Calculated properties

[optB88-vdW] MgGa₂ intermetallic in P6/mmm (remark: doubtful): Fermi velocity averaged over the Fermi surface = 11.78 10⁵ m/s
[rVV10] xenon(II) fluoride in I4/mmm: enthalpy of formation = -0.69 eV per atom [experiment: formation enthalpy -163 kJ/mol, or -0.563 eV/atom (solid, 298 K)]
[GGA-PBEsol] CaGe₄O₉ in C2: lowest q = 0 optical phonon frequency ν_opt (minus sign if imaginary) = 93.46 cm-1, ε_∞ (isotropic average) = 3.593, directionally averaged long-wavelength refractive index = 1.895
[GGA-PBEsol] NbIrCo₂ intermetallic in P4/mmm, under biaxial strain of -1.6% in the (110) plane: lowest q = 0 optical phonon frequency ν_opt (minus sign if imaginary) = 159.2 cm-1, EPC constant λ = 0.250, electronic mean free path at T = 300 K = 9.663 nm
[r²SCAN] beta-bismuth tetratitanate, -0.5% [010] uniaxial strain: lowest q = 0 optical phonon frequency ν_opt (minus sign if imaginary) = -45.75 cm-1
[r²SCAN] Rb₂Na₄Ag₂S₃O in Pm: ε_∞ (isotropic average) = 3.451, directionally averaged long-wavelength refractive index = 1.858
[HSE] ZrMoGe₂Sb₂ in P4mm: DOS within ~0.2 eV of E_F = 0.219 states/eV per atom
[HISS] ZnSnBi₂ intermetallic in I-42d, +0.75% [001] uniaxial strain: DOS within ~0.2 eV of E_F = 0.013 states/eV per atom, strain energy = 0.236 meV/atom, σ (uniaxial, tension positive) = 0.311 GPa
[r2SCAN+D3(BJ)] rhombohedral arsenic: DOS within ~0.2 eV of E_F = 0.067 states/eV per atom
[CAM-B3LYP] InVO4 in I41/a: lowest q = 0 optical phonon frequency ν_opt (minus sign if imaginary) = 98.20 cm-1
[PET-OMat-S (machine-learned potential)] ordered IrPTe₀.₂₅S₀.₇₅ in R3: V/N = 16.3 A^3/atom
[LDA] wurtzite gallium monoarsenide, -1.5% (11-20) biaxial strain, out-of-plane dimension fixed: calculated E_g^dir = 0.598 eV [experiment: unstrained GaAs (sphalerite, F-43m): band gap 1.43 eV (at Γ)]
[GGA-PBEsol] YInSe3 in P21/m: v_t (polycrystal) = 1.397 km/s, Debye temperature derived from elastic moduli = 151.0 K
[GGA-PBEsol] layered hexagonal scandium(III) nitride: V/N = 13.1 A^3/atom [experiment: ScN (Fm-3m): volume 11.39 Å³/atom (diffraction)]
[HISS] lead monosulfide in R3m: V/N = 31.6 A^3/atom [experiment: PbS (Fm-3m): volume 25.91 Å³/atom (150 K, diffraction)]
[r²SCAN] tricopper germanide in Pm-3m: enthalpy of formation = 0.04 eV per atom
[r²SCAN] SnCd₃STe₃ in Pm, at the lattice parameters of SnGe₃STe₃: lowest q = 0 optical phonon frequency ν_opt (minus sign if imaginary) = 34.86 cm-1
[HSE] ordered GaP₀.₅Sb₀.₅ in R3m: calculated E_g^dir = 0.283 eV
[GGA-PBEsol] barium cuprate in Cmcm: V/N = 16.1 A^3/atom
[LDA] ZnAl3 in I4/mmm: V/N = 15.4 A^3/atom
[r²SCAN] ScAu₄ intermetallic in I4/m, +0.8% [110] uniaxial strain: cell length c = 4.034 Å, theoretical density = 15.58 g/cc, mean NN distance = 2.883 Å, d_min(Au–first shell) = 2.877 Å, distance from Au to its farthest first-shell neighbor = 3.029 Å, average transverse strain = -0.285 %
[GGA-PBEsol] ordered In₀.₅Al₁.₅NAs in Cm: lowest q = 0 optical phonon frequency ν_opt (minus sign if imaginary) = 31.32 cm-1
[HSE] HfMoSn2S8 in C2/m, +1.5% biaxial strain in the (010) plane, other dimensions held: DOS within ~0.4 eV of E_F = 0.211 states/eV per atom, strain energy = 3.487 meV/atom, mean biaxial stress (tension positive) = 1.582 GPa
[mBJ] ordered In₀.₅Ga₀.₅Sb in P3m1 (remark: doubtful: so small a gap may close between the k-points): calculated energy band gap = 0.06 eV [experiment: In0.5Ga0.5Sb (alloy, F-43m): band gap 0.34 eV]